Compound; Symmetry; Method; Cell volume per atom [Å³ per atom]; measured
PbSi3C2Ge2; P3m1; GFN1-xTB (tight binding); 17.3; -
ferroelectric LiTaO3; R3c; SevenNet-l3i5+D3(BJ) (machine-learned potential); 10.6; volume 10.57 Å³/atom (293 K, diffraction)